NbO2 [I41/amd]
functional: PET-OMat-S (machine-learned potential)
average volume per atom: 12 A^3/atom
measured: NbO2 (I41/a): volume = 11.72 Å³/atom (diffraction)

rhombohedral C1 Li4 Sr1 Te1 [R3m], at 6 GPa
functional: DFT-PBE
lowest zone-centre optic mode frequency (negative when imaginary): 81.16 cm-1

trigonal ordered HfS0.5Se1.5 [P-3m1], P-3m1 site ordering, fraction of unlike pairs = 12%
functional: MACE-MPA-0+D3(BJ) (machine-learned potential)
average volume per atom: 23 A^3/atom

rhombohedral Mg1 Pb1 Se1 Te1 [R3m]
functional: AM05
computed smallest valence-to-conduction band gap at the same k-point: 1.065 eV